DFT results

alpha-PbO2-type tin dioxide [Pbcn] was studied in BLYP, where its computed widest band gap in the vicinity of the Fermi level equals 1.242 eV and its computed gap between the highest occupied and lowest unoccupied levels equals 1.242 eV. In the lab, SnO2 (Pbcn) shows a band gap of 3.74 eV (film, optical transmission).
Within DFT-HSE06, Pb substituting for Au (site 2 of 3) in ScAu3O6 [P-1] (11.1% Pb) is found to have a computed widest band gap in the vicinity of the Fermi level of 1.048 eV and a computed gap between the highest occupied and lowest unoccupied levels of 0.000 eV.
Within DFT-HSE06, neutral interstitial cesium in tetragonal Cs<sub>2</sub>CuAuI<sub>6</sub> [I4/mmm] (calculated in a cell of 30 atoms) is found to have a computed widest band gap in the vicinity of the Fermi level of 1.736 eV and a computed gap between the highest occupied and lowest unoccupied levels of 0.000 eV.
Within DFT-HSE06, beta-lead dioxide is found to have a computed widest band gap in the vicinity of the Fermi level of 0.396 eV and a computed gap between the highest occupied and lowest unoccupied levels of 0.396 eV. Experimentally, it has an optical gap of 1.7 eV (β).